GW (G0W0@PBEsol) gives Ba2ZrTiO6 in P4/mmm (at 16 GPa) a calculated lowest direct bandgap of 4.054 eV. Experimentally, unstrained SiO2 (P42/mnm) has an optical gap of 8.75 eV (single crystal, 290 K, optical absorption threshold). GGA-PBEsol gives SiO2 in P6222 (-1.5% biaxial strain in the (11-20) plane) a calculated lowest direct bandgap of 5.800 eV. HSE06@PBE predicts that barium hafnium sulfide (BaHfS3) in P4mm (on the lattice of SrHfS3) has a calculated lowest direct bandgap of 1.994 eV. HSE gives alpha-cesium tin triiodide (+2% uniaxial strain along [001], other dimensions held) a calculated lowest direct bandgap of 0.846 eV. HSE06+D3(BJ) predicts that MgZn3S2Se2 in Pm has a calculated lowest direct bandgap of 2.708 eV. In experiments on CsBr (Pm-3m) at ambient pressure, the band gap is 7.3 eV. GW (G0W0@LDA) predicts that CsCl-type CsBr in Pm-3m (at 6 GPa) has a calculated lowest direct bandgap of 6.602 eV. In the lab, AlN (F-43m) shows a smallest direct gap of 5.93 eV (film, spectroscopic ellipsometry). GGA-PBEsol gives 3C-aluminum nitride a calculated lowest direct bandgap of 4.027 eV. B3LYP predicts that TiSi3O8 in P-4m2 (+2% uniaxial strain along [001]) has a calculated lowest direct bandgap of 6.245 eV.